{"compound": "cubic Pd", "space_group": "Fm-3m", "lab value": "bulk modulus 180.8 GPa (fcc)", "method": "SCAN", "incompressibility [GPa]": 198}
{"compound": "Ti2Nb", "space_group": "P-3m1", "method": "PET-OMat-S (machine-learned potential)", "frequency of the lowest Γ-point optical mode (negative values denote imaginary frequencies) [1/cm]": -88.81}
{"compound": "orthorhombic LaAu", "space_group": "Cmcm", "system": "at 0.5 gigapascals", "lab value": "LaAu (Cmcm): a = 3.95, b = 11.2, c = 4.78 Å (on the paper's own axes)", "method": "DFT (PBEsol)", "cell parameter a [Å]": 3.929, "b-axis length [Å]": 11.33, "cell length c [Å]": 4.742, "mass density [g/cm3]": 10.57, "mean nearest-neighbour distance [Å]": 3.098, "minimum first-shell distance around Au [Å]": 3.064}
{"compound": "CuPt-ordered Ga0.5In0.5Sb", "method": "PBE+D3", "volume per atom [Å3/atom]": 33}
{"compound": "tetragonal ordered Sc0.5In0.5N", "space_group": "P4/mmm", "system": "+1% uniaxial strain parallel to [001]", "method": "SevenNet-0 (machine-learned potential)", "volume per atom [Å3/atom]": 12}
{"compound": "GdNi10Si2", "space_group": "Immm", "method": "PBE+U", "magnetization M [μ_B/atom]": 0.5}
{"compound": "Li3In2", "space_group": "P-3m1", "system": "on the lattice of Au3In2", "method": "DFT (PBE)", "remark": "doubtful", "DOS within ~0.2 eV of E_F [states/eV per atom]": 0.337}
{"compound": "cubic GdN", "space_group": "Fm-3m", "system": "at 12 gigapascals", "lab value": "GdN (Fm-3m) at ambient pressure: volume 15.62 Å³/atom (diffraction)", "method": "r2SCAN meta-GGA", "volume per atom [Å3/atom]": 14}
{"compound": "AlFeP2S6", "system": "sheet, +2.4% uniaxial strain along a shortest lattice vector", "method": "DFT (PBEsol)", "magnetization M [μ_B/atom]": 0.3}
{"compound": "wurtzite AlN", "lab value": "band gap 6.23 eV (wurtzite, direct)", "method": "GW (G0W0 from PBE)", "computed bandgap [eV]": 5.8}
{"compound": "monoclinic Al6P2As3Sb", "space_group": "Cm", "method": "HSE06 hybrid DFT", "computed bandgap [eV]": 2.1}
{"compound": "cinnabar HgTe", "system": "-1.5% uniaxial strain parallel to [1-100]", "lab value": "unstrained HgTe (F-43m): volume 34.01 Å³/atom (diffraction)", "method": "DFT (PBEsol)", "volume per atom [Å3/atom]": 30}